Computed values

Task: estimate the GFN1-xTB (tight binding) result for trigonal B2PAs (space group No. 156) (-2.4% biaxial strain in the (0001) plane).
Answer: calculated smallest direct gap 2.373 eV

Q: What does DD-r²SCANH give for C3H9ISn (space group P21/m) (at 3 GPa)?
A: The calculated smallest direct gap is 5.814 eV.

Q: What does r²SCAN give for rhombohedral ordered CdSe0.8Te0.2 (space group No. 160) (+1% biaxial strain in the (11-20) plane)?
A: The calculated smallest direct gap is 0.351 eV.
When CdSe0.8Te0.2 (alloy, P63mc) is measured, the band gap is 1.56 eV (film, optical absorption).

Task: estimate the HSE06 result for trigonal Al6AsN5 (space group No. 157).
Answer: calculated smallest direct gap 4.011 eV

Task: estimate the HSE06 result for trigonal BiK3As6Se12 (space group No. 147) (+2% uniaxial strain along [1-100]).
Answer: calculated smallest direct gap 2.094 eV

Task: estimate the HSE06 result for GaB2As3 (space group P63mc) (+0.5% biaxial strain in the (0001) plane).
Answer: calculated smallest direct gap 0.888 eV

Q: What does M06-2X give for GaAl7P2As6 (space group Pm) (+1% biaxial strain in the (100) plane)?
A: The calculated smallest direct gap is 4.104 eV.

Task: estimate the r²SCAN-L result for 21H-SiC (space group P3m1).
Answer: calculated smallest direct gap 3.030 eV
When SiC (cubic, F-43m) is measured, the smallest direct gap is 6.0 eV (300 K).

Q: What does PBE0 give for layered LiCoO2 (space group R-3m)?
A: The calculated smallest direct gap is 5.074 eV.

Task: estimate the HSE06 result for GaAl4P2As3 (space group R3m).
Answer: calculated smallest direct gap 2.480 eV

Q: What does GGA-PBEsol give for trigonal NbTaCd4O9 (space group No. 158)?
A: The calculated smallest direct gap is 2.273 eV.

Q: What does B3PW91 give for trigonal Sn2ZrSSe5 (space group No. 156)?
A: The calculated smallest direct gap is 2.012 eV.